Simulation summary

monoclinic Cu2GeS3
functional: HSE06 hybrid DFT
theoretical VBM–CBM gap: 1.44 eV
lab value: band gap = 1.59 eV (exciton photoluminescence)

barium lutetium oxide Ba2Lu2O5 (P4/mmm)
functional: DFT (PBEsol)
theoretical VBM–CBM gap: 2.00 eV

Ga2CdS2Se2 (P1), same cell size and shape as MnGa2S2Se2
functional: GW (G₀W₀@r2SCAN)
theoretical VBM–CBM gap: 3.14 eV
lab value: unstrained Ga2CdS2Se2 (phase not stated): band gap = 2.67 eV (300 K, direct, absorption)

Mo2S2SeTe (P3m1)
functional: LDA (VWN)
theoretical VBM–CBM gap: 0.51 eV

GaAlIn2P2As2 (Ima2)
functional: WC
theoretical VBM–CBM gap: 0.62 eV

SnHgAg2STe3 (Cc)
functional: HSE06 hybrid DFT
theoretical VBM–CBM gap: 0.34 eV

calcium selenide Ca2Se3 (P-1), same cell size and shape as Ba2Se3
functional: r2SCANh
theoretical VBM–CBM gap: 1.59 eV

indium gallium arsenide In2Ga3As5 (Imm2), ε_biax = +3% in the (001) plane
functional: HSE06 hybrid DFT
theoretical VBM–CBM gap: 0.44 eV
lab value: Ga0.6In0.4As (alloy, F-43m): band gap = 0.9 eV (polycrystal, direct, n-type, extrapolated to 0 K, optical absorption)

Fe-Ga-Al compound FeGa2Al6 (P-62m), FM configuration
functional: BEEF-vdW
theoretical VBM–CBM gap: 0.00 eV

Hf2RuPdAs2 (I-42d)
functional: HSE03
theoretical VBM–CBM gap: 0.76 eV

C10H18Br2N4S2Sn (P-1), +1.2% uniaxial deformation along [010]
functional: HSE06+D3(BJ)
remark: doubtful: the cells may differ in a second way, such as a distortion that only some of them made, so their differences needn't come from the stated change
theoretical VBM–CBM gap: 4.60 eV

Sc4In3N7 (I4/mmm), I4/mmm order with 57% unlike pairs
functional: MN15-L
theoretical VBM–CBM gap: 0.88 eV

HgBe2Te3 (Imm2)
functional: HSE06 hybrid DFT
theoretical VBM–CBM gap: 1.95 eV

C17H22B10 (P-1), at 1.5 GPa
functional: HSE06+D3(BJ)
theoretical VBM–CBM gap: 2.55 eV

MnPt3Ni12 (P4/mmm)
functional: BEEF-vdW
theoretical VBM–CBM gap: 0.00 eV

Nb-Mo compound Nb5Mo (P-3m1)
functional: r2SCAN meta-GGA
theoretical VBM–CBM gap: 0.00 eV

post-perovskite PtCaO3
functional: HSE12
theoretical VBM–CBM gap: 3.57 eV

BaZnO2 (P3121), -0.8% biaxial strain in the (10-10) plane
functional: DSH
theoretical VBM–CBM gap: 5.20 eV

strontium rhodium phosphide SrRh4P3 (P4/mmm)
functional: MS1
theoretical VBM–CBM gap: 0.00 eV

CdSiO3 (R-3c)
functional: HSE06 hybrid DFT
theoretical VBM–CBM gap: 4.42 eV
lab value: CdSiO3 (P21/c): band gap = 5.1 eV (powder, 10 K, synchrotron UV-VUV luminescence excitation edge)

Lu-Ni-Ga-Al compound LuNi4Ga2Al (R-3m), ε_biax = -0.5% in the (10-10) plane
functional: HSE06 hybrid DFT
theoretical VBM–CBM gap: 0.00 eV

VKSe2O8 (C2/m)
functional: LDA+U+SOC
theoretical VBM–CBM gap: 1.32 eV

Fe-Zn-Ga compound Fe4ZnGa (C2/m), spiral magnetic structure, 120° turn angle
functional: DFT (PBEsol)
theoretical VBM–CBM gap: 0.00 eV

Rh4Zr4SbAs3 (P-43m), -2.25% uniaxial deformation along [001]
functional: PBEsol0
theoretical VBM–CBM gap: 2.15 eV